DFT results

1. monoclinic yttrium platinum phosphide Y2Pt6P (space group C2/m): HSE06 DOS within ~0.4 eV of E_F 0.288 states/eV per atom
2. orthorhombic niobium titanium vanadium oxide Nb2TiVO8 (space group Imm2), substitutional S on the O site (S_{O}) (site 1 of 4), 1 in 24: r2SCAN DOS within ~0.4 eV of E_F 0.285 states/eV per atom, spin polarisation near the Fermi level 65.29 %, cell spin magnetic moment 8.998 μB, max. atomic spin moment m_s 1.928 μB
3. gallium sulfide Ga2S3, substitutional Co on the Ga site (Co_{Ga}) (6-fold site) in a sheet, 1 in 16: SG4 valence band maximum below the vacuum level 6.28 eV
4. Be2SnGeP4 (space group I-4), Pb substituting for Ge, 1 in 4: SCAN (remark: doubtful: it includes the strain energy of another functional's geometry) energy of substitution 1.09 eV
5. YTaN2O (space group Pmc21), (010) surface, 12.2 Å film: vdW-DF3-opt2 calculated E_gap 2.15 eV; vs observed: bulk YTaN2O (alloy, Pnma): band gap 2.1 eV (diffuse reflectance)
6. (100)-oriented orthorhombic vanadium titanium molybdenum oxide V2TiMoO8 surface (space group Cmm2), 9.7 Å film: PBEsol (remark: doubtful) electron work function 5.08 eV
7. rhombohedral barium calcium bismuth bromide BaCaBiBr (space group R-3m), neutral Bi-site vacancy (V_{Bi}), 32-atom cell: PBEsol cell spin magnetic moment 1 μB, max. atomic spin moment m_s 0.047 μB
8. HfSSe, neutral Se on the Hf site (Se_{Hf}) (next to 2 S and 4 Se) in a sheet, 36-atom cell: EV93 valence band maximum below the vacuum level 5.77 eV
9. orthorhombic intermetallic TiCo6Al5 (space group Cmmm), neutral Co on the Al site (Co_{Al}) (site 1 of 3), 36-atom cell, from the pure elements: r2SCAN+rVV10 (remark: doubtful: it includes the strain energy of another functional's geometry) formation energy 0.80 eV
10. rhombohedral magnesium cadmium tin oxide MgCdSn2O6 (space group R3): SevenNet-0 (machine-learned potential) formation energy per atom -1.79 eV atom⁻¹
11. (100)-oriented tetragonal ordered CdS0.2Te0.8 surface (space group I-4m2), 6.8 Å film: HSE06 calculated lowest direct bandgap 1.937 eV
12. MoIrCo2 (space group P4/mmm), neutral Co-on-Mo antisite, 32-atom cell, from the pure elements: r2SCAN+rVV10 (remark: doubtful: it includes the strain energy of another functional's geometry) formation energy 0.27 eV
13. orthorhombic ordered Si0.5Ge0.25Sn0.25 (space group Ama2): TPSS calculated E_gap 0.00 eV
14. (100)-oriented monoclinic intermetallic V3Mo8 surface (space group C2/m), 14.1 Å film: r2SCAN+SOC DOS within ~0.2 eV of E_F 0.721 states/eV per atom
15. (010)-oriented orthorhombic PbBrI surface (space group Pnma), 11.2 Å film: HSEsol (remark: doubtful: it includes the strain energy of another functional's geometry) specific surface energy 0.22 J/m^2
16. trigonal ytterbium rhodium phosphide YbRh6P4 (space group P3), substitutional Se on the P site (Se_{P}) (9-fold site), 1 in 12: r2SCAN+SOC (remark: doubtful: it includes the strain energy of another functional's geometry) energy of substitution 2.13 eV